First-principles data

At the r2SCAN level, monoclinic La₂Ti₃O₉ [C2/m] shows a B_0 of 201 GPa.

According to r2SCAN+rVV10, Nb4SiTe4 [Pbam] has a B_0 of 30 GPa.

According to r2SCAN+rVV10, trigonal HgCd₂Te₃ [P3m1] has a B_0 of 43 GPa.

According to r2SCAN, rhombohedral La₃ScO₆ [R-3] has a B_0 of 130 GPa.

At the r2SCAN+rVV10 level, orthorhombic Sc₂GeTe₄ [Imma] shows a B_0 of 46 GPa.

According to r2SCAN, orthorhombic CaNiAs₂ [Cmcm] has a B_0 of 85 GPa.

According to r2SCAN, hexagonal NaPd₃Sn₂ [P6mm] has a B_0 of 89 GPa.

According to r2SCAN, hexagonal Hf₄SnN₃ [P6₃/mmc] has a B_0 of 201 GPa.

According to r2SCAN+rVV10, orthorhombic Cs₂TeSe₂ [Cmc2₁] has a B_0 of 16 GPa.

At the r2SCAN level, monoclinic SrPt₅Si₁₂ [C2/m] shows a B_0 of 144 GPa.

According to r2SCAN, BaZrN2 [P4/nmm] has a B_0 of 108 GPa.

At the r2SCAN+rVV10 level, monoclinic Li₂Ga₂TeS₃ [C2] shows a B_0 of 44 GPa.

At the r2SCAN level, Ti2V4O9 [P-3c1] shows a B_0 of 219 GPa.

According to r2SCAN, Co6Si2B [P-62m] has a B_0 of 230 GPa.

At the r2SCAN level, GaCrO3 [C2/c] shows a B_0 of 193 GPa.

As measured, NiSi (Pmmn) has a bulk modulus of 162 GPa (powder, 300 K, diamond anvil cell XRD to 44 GPa). At the r2SCAN level, orthorhombic nickel monosilicide [Pmmn] shows a B_0 of 185 GPa.

According to r2SCAN, orthorhombic Sr₃Ga₂Si₂ [Immm] has a B_0 of 47 GPa.

At the r2SCAN level, hexagonal Ti₂TlC [P6₃/mmc] shows a B_0 of 135 GPa.

At the r2SCAN+rVV10 level, La2SbBr2 [R-3m] shows a B_0 of 26 GPa.

According to PBEsol, Hf5Al2C3 [R-3m] has a B_0 of 155 GPa.

According to r2SCAN, alpha-BaZr(PO4)2 [C2/m] has a B_0 of 61 GPa.

According to r2SCAN, orthorhombic Sc₃Ir₂Cu [Cmmm] has a B_0 of 146 GPa.

At the r2SCAN level, Mn6ZnGaN2 [Fm-3m] shows a B_0 of 120 GPa.

According to r2SCAN, MgHgSn2P4 [I-4] has a B_0 of 64 GPa.